| formula | symmetry | system | experimental value | theory | remark | result |
|---|---|---|---|---|---|---|
| AgZnNbO4 | I-4 | -0.75% biaxial strain in the (001) plane | - | HSE06 | - | average volume per atom 16.8 Å3/atom |
| C<sub>22</sub>H<sub>12</sub>Se<sub>2</sub> | P1 | - | - | r2SCAN0 | - | calculated lowest direct band-gap energy E<sub>dir</sub> 2.522 eV |
| Ta3Mn2Ag | P4/mmm | - | - | r²SCAN | - | electronic DOS in a window of about ±0.2 eV centered on the Fermi energy 0.663 states/eV per atom; Hill shear modulus 82.92 GPa; E<sub>VRH</sub> 219.1 GPa; c<sub>11</sub> 363.8 GPa; c<sub>12</sub> 127.7 GPa; c<sub>13</sub> 151.4 GPa |
| PbSnZnSe<sub>3</sub> | I4mm | at p = 1 GPa | - | PBEsol | - | average volume per atom 24.5 Å3/atom |
| Mn<sub>7</sub>Fe | Fm-3m | - | - | LDA (VWN) | - | electronic DOS in a window of about ±0.2 eV centered on the Fermi energy 1.449 states/eV per atom |
| InGa<sub>2</sub>Al<sub>3</sub>P<sub>6</sub> | R3 | - | - | MS1 | - | average volume per atom 21.4 Å3/atom |
| Ni5CoPd3Pt | Pmm2 | - | - | r²SCAN | - | D<sub>calc</sub> 11.50 g cm⁻³; average nearest-neighbor distance 2.534 Å; cell parameter a 2.646 Å; cell length b 3.548 Å; c-axis length 13.33 Å; ⟨d<sub>NN</sub>⟩ (Ni site, 12-fold coordination) 2.608 Å |
| Ti<sub>3</sub>MoSi<sub>4</sub> | Pmmm | -1.5% (001) biaxial strain | - | PBEsol | - | electronic DOS in a window of about ±0.2 eV centered on the Fermi energy 0.594 states/eV per atom; ΔE vs. the undeformed cell 3.412 meV per atom; average of the two in-plane principal stresses (tension taken as positive) -2.329 GPa |
| Ba2MnS3 | Pnma | - | volume = 27.66 Å³/atom (293 K, diffraction) | HSE06 | not the ground state | average volume per atom 27.6 Å3/atom |
| PdNi2Si6 | I4/mmm | - | - | r²SCAN | - | electronic DOS in a window of about ±0.2 eV centered on the Fermi energy 0.287 states/eV per atom |
| Hf<sub>8</sub>NiCu<sub>3</sub> | P4/mmm | - | - | HSE06 | - | calculated band gap E<sub>g</sub> 0.00 eV |
| Ca<sub>2</sub>Au<sub>4</sub>GaGe<sub>3</sub> | P-4m2 | - | - | MACE-MPA-0 (machine-learned potential) | - | average volume per atom 21.2 Å3/atom |
| Sc<sub>2</sub>MoS | R-3m | - | - | HSE06 | - | electronic DOS in a window of about ±0.2 eV centered on the Fermi energy 0.369 states/eV per atom; spin polarization around the Fermi energy 15.95 %; maximum local spin moment 1.057 Bohr magnetons |
| B20-type MnGe | - | under biaxial strain of +2% in the (111) plane, other dimensions fixed | - | PBEsol+DMFT | - | max. long-lived d moment (PM state) 1.563 Bohr magnetons; largest equal-time local magnetic moment of any d shell 2.447 Bohr magnetons; mass enhancement factor 3.298 |
| AgGaTe<sub>2</sub> | Ima2 | - | AgGaTe2 (I-42d): formation enthalpy = -140.2 kJ/mol | PBEsol | - | formation energy from the elements -0.17 eV atom⁻¹ |
| Co4Rh | I4/m | at 16 GPa | - | r²SCAN | - | net magnetization 1.66 Bohr magnetons per atom |
| SrPbTeO6 | P312 | - | - | r²SCAN | - | compression modulus 91 GPa |
| NiSe<sub>2</sub> | R-3m | - | - | PBEsol+DMFT | - | max. long-lived d moment (PM state) 0.139 Bohr magnetons; largest equal-time local magnetic moment of any d shell 1.101 Bohr magnetons; mass enhancement factor 1.224 |
| Mg<sub>2</sub>MnPN<sub>4</sub> | Fmm2 | - | - | PBEsol+DMFT | - | calculated band gap E<sub>g</sub> 0.55 eV |
| KIrO<sub>2</sub> | P-3m1 | - | - | PBEsol | - | lowest optical-branch frequency at the BZ center (negative for an imaginary mode) 73.86 cm-1; average high-frequency dielectric constant 5.915; directionally averaged long-wavelength refractive index 2.432 |
| 3C-AlN | - | +4.5% shear deformation between [110] and [001] | - | r²SCAN | - | direction-averaged hole mass m<sub>h</sub> (harmonic mean) 0.710 m0; ΔE vs. the undeformed cell 13.00 meV per atom; τ 8.928 GPa |
| Sn<sub>2</sub>H<sub>7</sub>N<sub>3</sub>O<sub>2</sub> | P-1 | - | - | rVV10 | - | electron band mass 1.03 m0 |
| COS | R3m | - | - | HSE06+BSE | - | exciton binding energy (lowest direct state) 4.381 eV; lowest dipole-allowed exciton energy 4.830 eV |
| Rh<sub>3</sub>Ni<sub>3</sub>Ag<sub>2</sub>Al<sub>8</sub> | P4/mmm | same cell size and shape as Rh<sub>3</sub>Ni<sub>3</sub>Cu<sub>2</sub>Al<sub>8</sub> | - | PET-OMat-S (machine-learned potential) | - | c<sub>44</sub> 117.0 GPa; ν<sub>VRH</sub> 0.344; longitudinal sound velocity v<sub>l</sub> (polycrystalline) 6.270 km/s; polycrystalline shear wave velocity 3.056 km/s; θ<sub>D</sub> from elastic constants 435.4 K |